Computed values

[SevenNet-l3i5 (machine-learned potential)] scandium tantalum oxide ScTaO₄ [P4̄m2]: average volume per atom = 10.8 Å^3/atom
[DFT-PBE] MoFeB8 [C2/m]: average volume per atom = 8.0 Å^3/atom
[DFT-PBE] LaOs3Pb2 [P6/mmm], at 3 GPa: average volume per atom = 21.0 Å^3/atom
[PBE+D3(BJ)] AlB₃N₃P [P3m1]: average volume per atom = 13.1 Å^3/atom
[vdW-DF-C09] willemite-II Si3N4 [I-43d], +1% biaxial strain in the (001) plane: average volume per atom = 9.9 Å^3/atom [experiment: unstrained Si3N4 (P63/m): volume 10.39 Å³/atom (200 K, diffraction)]
[MACE-MPA-0 (machine-learned potential)] titanium cobalt silicide Ti₂CoSi [F4̄3m], biaxially strained by +1% in the (001) plane: average volume per atom = 13.6 Å^3/atom
[DFT-PBEsol] Al₄AsP₃ [Pmm2]: average volume per atom = 21.1 Å^3/atom
[PET-OMAD-S (machine-learned potential)] scandium titanium nitride Sc₃TiN₄ [Pm3̄m], biaxially strained by -1.5% in the (110) plane: average volume per atom = 10.3 Å^3/atom
[DFT (LDA)] SSeZr [P3m1]: average volume per atom = 22.3 Å^3/atom
[DFT-PBEsol] Co-Ni compound CoNi₃ [R3̄m], biaxially strained by +3% in the (0001) plane: average volume per atom = 10.8 Å^3/atom
[DFT-PBE] TmNi10Si2 [P4/nmm]: average volume per atom = 11.8 Å^3/atom [experiment: volume 11.94 Å³/atom (diffraction)]
[MACE-MPA-0 (machine-learned potential)] InAlCO [P63mc]: average volume per atom = 13.0 Å^3/atom